Calculated properties

RuTiSr₂O₆ in I4/m, no. 87, -0.8% isotropic strain within the (001) plane | DFT-PBEsol (remark: doubtful: the run may have ended in a false, metastable or unconverged electronic or spin state) | density of electronic states g(E) within roughly 0.2 eV on either side of the Fermi level 0.552 states/eV per atom | maximum spin magnetic moment on a single atom 0.002 Bohr magnetons
Au₂Pt₃Ag in C2, no. 5, +1.6% isotropic strain within the (001) plane | optB86b-vdW | computed energy gap 0.00 eV
InS, ultrathin sheet | DFT-PBE (remark: without LO-TO splitting) | highest-frequency Γ mode without LO–TO splitting 279 1/cm
Ga₄Te₂SeS, ultrathin sheet, strained +1.2% along both in-plane axes | SCAN (remark: doubtful) | conduction band minimum below the vacuum level 3.89 eV
Sn₂Cu₃La in P6/mmm, no. 191 | PET-OMat-S (machine-learned potential) | mean atomic volume 20.2 A^3/atom
Ti₂HfBa₃O₉ in Amm2, no. 38 | LAK | computed energy gap 3.15 eV
NbLaO₄ in P4̄m2, no. 115 | SevenNet-l3i5 (machine-learned potential) | mean atomic volume 12.9 A^3/atom; vs experiment: NbLaO4 (C2/c): volume 13.85 Å³/atom (diffraction)
Ga3AlP4 in R3m | DFT (LDA) | hole effective mass mh* harmonically averaged over directions 0.226 m₀
CoMo in R3̄m, no. 166, in the unit cell of MoRu | DFT-PBE | Drude plasma energy ħω_p along the c axis 5.841 eV | (ρλ)_avg over directions 5.475 10⁻¹⁶ Ω m² | ab-plane ρ × λ 4.829 10⁻¹⁶ Ω m² | ρλ along the c-axis 7.478 10⁻¹⁶ Ω m²
MgZn3S3Se in Pm | DFT-PBE | electron effective mass 0.17 m₀
ZrTiCl8 in P2, on the lattice of HfZrCl8 | GLLB-SC | computed min. direct gap 4.160 eV
2H-MoTe₂, biaxially strained by +1.5% in the (0001) plane, cell otherwise fixed | rev-vdW-DF2 | electron effective mass 0.54 m₀